Computed values

formula; space group; system; method; result; expt.
orthorhombic Co-Pd compound CoPd5; Cmmm; under an applied pressure of 5 GPa; r2SCAN; "lattice parameter a 3.819 Å; unit-cell parameter b 11.53 Å; c-axis lattice parameter 3.846 Å; density 11.59 g/cm3; average nearest-neighbor distance 2.677 Å; distance from cobalt to the closest atom in its first coordination shell 2.671 Å"; -
CrB-type VB; -; -4.5% uniaxial strain parallel to [010]; r2SCAN; "lattice parameter a 3.067 Å; unit-cell parameter b 7.651 Å; c-axis lattice parameter 2.968 Å; density 5.888 g/cm3; average nearest-neighbor distance 1.996 Å; distance from vanadium to the closest atom in its first coordination shell 2.212 Å"; "VB (Cmcm): a = 3.059, b = 8.046, c = 2.971 Å (polycrystal, X-ray diffraction, on the paper's own axes); unstrained VB (orthorhombic, Cmcm): density = 5.6 g/cm³ (theoretical density)"
orthorhombic Sr2ZnPBi; Cmc2_1; under an applied pressure of 2 GPa; r2SCAN; "lattice parameter a 4.396 Å; unit-cell parameter b 16.16 Å; c-axis lattice parameter 7.863 Å; density 5.717 g/cm3; average nearest-neighbor distance 2.769 Å; distance from bismuth to the closest atom in its first coordination shell 2.943 Å"; -
orthorhombic Nb-Mo-Ir-Co compound Nb2MoIr3Co6; Pmmm; under biaxial strain of -1.2% in the (001) plane; PBEsol; "lattice parameter a 3.644 Å; unit-cell parameter b 3.650 Å; c-axis lattice parameter 11.18 Å; density 13.53 g/cm3; average nearest-neighbor distance 2.555 Å; distance from niobium to the closest atom in its first coordination shell 2.520 Å"; -
orthorhombic CdP2; -; under biaxial strain of -1% in the (100) plane; HSE06; "lattice parameter a 10.02 Å; unit-cell parameter b 5.384 Å; c-axis lattice parameter 5.148 Å; density 4.169 g/cm3; average nearest-neighbor distance 2.292 Å; distance from cadmium to the closest atom in its first coordination shell 2.557 Å"; "CdP2 (Pna21): a = 9.9, b = 5.408, c = 5.171 Å (diffraction, on the paper's own axes); unstrained CdP2 (α, Pna21): density = 4.18 g/cm³ (single crystal, X-ray)"
orthorhombic Zr-Nb-Pt compound ZrNb2Pt; Ama2; -; r2SCAN; "lattice parameter a 5.244 Å; unit-cell parameter b 7.453 Å; c-axis lattice parameter 7.423 Å; density 10.81 g/cm3; average nearest-neighbor distance 2.691 Å; distance from zirconium to the closest atom in its first coordination shell 2.609 Å"; -
orthorhombic ReTa3S6Se2; Imm2; -; rVV10; "lattice parameter a 3.341 Å; unit-cell parameter b 25.07 Å; c-axis lattice parameter 5.780 Å; density 7.404 g/cm3; average nearest-neighbor distance 2.489 Å"; -
CrFeCo4Al2; R-3m; -; r2SCAN; "lattice parameter a 4.003 Å; c-axis lattice parameter 19.59 Å; density 7.287 g/cm3; average nearest-neighbor distance 2.439 Å"; -